Simulation summary

Task: estimate the DFT (PBEsol) result for a (111)-oriented surface of alpha-Sn (11.3 Å film, hydrogen-capped).
Answer: ionization potential 4.55 eV

Task: estimate the MACE-MPA-0 (machine-learned potential) result for a neutral vacancy on the sodium sublattice (V_{Na}) (site 1 of 3) in trigonal Na2SeO3 [P321] (36-atom cell, from the pure elements).
Answer: formation energy 2.31 eV

Task: estimate the DFT (PBEsol) result for a (100)-oriented surface of monoclinic Ga2O3 (18.2 Å film).
Answer: electron affinity 5.17 eV
In experiments on it, the electron affinity is 4 eV (single crystal, (100) face, photoemission spectroscopy).

Task: estimate the DFT (PBE) result for a (11-20)-oriented surface of rhombohedral InBNP [R3m] (5.1 Å film).
Answer: surface energy 0.89 J/m²

Q: What does DFT (PBE) give for a (110)-cut slab of WSi2 (about 11 Å thick, with Ta for the outermost W)?
A: The work function is 3.77 eV.

Q: What does DFT (PBE) give for a neutral vacancy on the oxygen sublattice (v_{O}) (site 3 of 3) in monoclinic V2CaO6 [C2/m] (27-atom cell) (remark: doubtful)?
A: The largest spin moment on one atom is 0.998 μB.

Task: estimate the PBE0@PBE result for a sheet of Sn2SeS3 [P-3m1] (1 layer).
Answer: ionization potential 7.35 eV

Task: estimate the r2SCAN+rVV10 result for orthorhombic PtSi [Pnma].
Answer: density of states within about 0.2 eV of the Fermi level 0.229 states/eV per atom

Task: estimate the MACE-MPA-0 (machine-learned potential) result for a neutral vacancy on the tin sublattice (V_{Sn}) in scrutinyite-type SnO2 (48-atom cell, O-rich).
Answer: formation energy 5.18 eV

Task: estimate the DFT (PBEsol) result for Mn substituting for Re in ReSi [P213] (1 in 16).
Answer: density of states within about 0.4 eV of the Fermi level 0.612 states/eV per atom, spin polarisation near the Fermi level -3.19 %, net spin moment of the cell 1.353 μB and largest spin moment on one atom 1.253 μB

Task: estimate the PBE+D3(BJ) result for a nanosheet of α-TiNI [Pmmn] (2 layers).
Answer: cleavage energy 0.33 J/m²

Task: estimate the HSE03 result for a neutral O vacancy (next to 1 Ti) in Pb2ZrTiO6 [P4mm] (30-atom cell) (remark: doubtful).
Answer: net spin moment of the cell 0.499 μB and largest spin moment on one atom 0.216 μB

Task: estimate the DFT (PBEsol) result for a (010)-oriented surface of monoclinic VNbO5 [Cm] (7.4 Å film).
Answer: surface energy 0.47 J/m²

Q: What does DFT (PBE) give for a nanosheet of monoclinic Mo2W2S5Te3 [Cm] (1 layer) (remark: doubtful)?
A: The electron affinity is 3.05 eV.

Task: estimate the r2SCAN+D3(BJ) result for a zirconium atom occupying a hafnium lattice site (Zr_{Hf}) (site 3 of 4) in trigonal Hf4S2Se3Te3 [P3m1] (1 in 12) (remark: doubtful).
Answer: density of states within about 0.4 eV of the Fermi level 0.115 states/eV per atom

Q: What does DFT (PBE) give for NaTl-type ZnLi?
A: The volume is 14.7 Å³ per atom.
Experimentally, it has a volume of 15.14 Å³/atom (diffraction).